DFT results

* CaNi(CO3)2 (R-3): r²SCAN+U with the gap of HSE06, with independent particles film's extinction coefficient k at 193 nm 0.17, film's refractive index n at 193 nm 1.91
* Co4GeTc3 (No. 139): r2SCAN density 9.98 g/cm³, energy above competing phases 156 meV/atom, cohesive energy 5.07 eV/atom, states at Fermi level 0.40 per eV per atom
* brownmillerite Ba2In2O5: r²SCAN+rVV10 shear modulus 43 GPa, Young's modulus 113 GPa
* AlSnF5 (Immm), (011) surface, another cut: r²SCAN+rVV10 surface energy 0.45 J/m²
* antiperovskite Ca3GeN: r2SCAN density 3.12 g/cm³, energy above competing phases -2 meV/atom, cohesive energy 3.85 eV/atom, states at Fermi level 0.59 per eV per atom
* NaY(SeO3)2 (Pna21): r²SCAN+rVV10 volume 14.2 Å³ per atom; vs experimental value: volume 14.68 Å³/atom (diffraction)
* Pt2S3 (R-3m): r²SCAN+D4 density 8.89 g/cm³, energy above competing phases 86 meV/atom, states at Fermi level 0.20 per eV per atom
* AsGa, (331) surface: r²SCAN+rVV10 (remark: may be polar) surface energy 1.13 J/m²; vs experimental value: AsGa (F-43m): surface energy 0.76 J/m² ((110) face, fracture surface energy)
* Cu6NbTaTe8 (No. 115), (001) surface: r2SCAN (remark: may be polar) surface energy 0.49 J/m²
* Zn3Te2Se (Cc), temperature: 300: PBEsol lattice thermal conductivity along c at 300 K by the Boltzmann equation in PBEsol 10.23 W/(m K)
* Se4SnZr (No. 164), temperature: 300: r²SCAN+rVV10 lattice thermal conductivity in its best direction at 300 K by the Boltzmann equation in r2SCAN 9.95 W/(m K), mean lattice thermal conductivity with one isotope of each element at 300 K by the Boltzmann equation in r2SCAN 7.20 W/(m K), share of the heat-carrying phonons' scattering that is by four-phonon collisions at 300 K by the Boltzmann equation in r2SCAN 5.7 %, free path beyond which half of the heat is carried at 300 K by the Boltzmann equation in r2SCAN 40.6 nm, lattice thermal conductivity along a at 300 K by the Boltzmann equation in r2SCAN 9.95 W/(m K), lattice thermal conductivity along b at 300 K by the Boltzmann equation in r2SCAN 9.95 W/(m K)
* Ge3Pt7Sr2Zr (No. 119): r2SCAN shear modulus 50 GPa, Young's modulus 133 GPa
* GaLaTe2 (No. 11), (011) surface: r2SCAN ionization energy 4.78 eV
* LiRhHfO4 (Imma): r2SCAN lattice thermal conductivity along a at 300 K by the Boltzmann equation in r2SCAN 14.87 W/(m K), lattice thermal conductivity along b at 300 K by the Boltzmann equation in r2SCAN 14.49 W/(m K), lattice thermal conductivity along c at 300 K by the Boltzmann equation in r2SCAN 7.76 W/(m K), free path beyond which half of the heat is carried at 300 K by the Boltzmann equation in r2SCAN 55.2 nm, mean lattice thermal conductivity with one isotope of each element at 300 K by the Boltzmann equation in r2SCAN 12.42 W/(m K), share of the heat-carrying phonons' scattering that is by four-phonon collisions at 300 K by the Boltzmann equation in r2SCAN 13.1 %
* Cr3Rh7 (No. 12), (401) surface: r2SCAN work function 4.42 eV
* Ge2NiPt (No. 11), (101) surface, without spin polarization: r2SCAN surface energy 1.30 J/m²